DFT results

Fr₂MgSe₂ [Ibam] by r2SCAN+rVV10 -> V/N 38.1 A^3/atom
LaTiAs₂ [R3̄m] by r2SCAN meta-GGA -> V/N 22.7 A^3/atom
Ti6In2N [I4/mmm] by r2SCAN meta-GGA -> V/N 16.1 A^3/atom
MgWPd6 [P4/mmm] by r2SCAN meta-GGA -> V/N 14.9 A^3/atom
Rh₇Ir₂ [P3̄1m] by r2SCAN meta-GGA -> V/N 13.8 A^3/atom
Rb2TcCl4F2 [C2/m] by r2SCAN+rVV10 -> V/N 23.4 A^3/atom
Na₄HfO₄ [P1̄] by r2SCAN meta-GGA -> V/N 15.0 A^3/atom
BaSr3S4 [Cmmm] by r2SCAN+rVV10 -> V/N 28.6 A^3/atom
Ca2CrO4Cl [Pbcm] by r2SCAN+U -> V/N 15.2 A^3/atom [observed: volume = 15.31 Å³/atom (diffraction)]
CaNpTiO₆ [P3̄1c] by r2SCAN+U -> V/N 13.6 A^3/atom
Gd3Ru [Pnma] by r2SCAN meta-GGA -> V/N 27.4 A^3/atom
Be₂MnF₆ [C2/c] by r2SCAN+U -> V/N 11.9 A^3/atom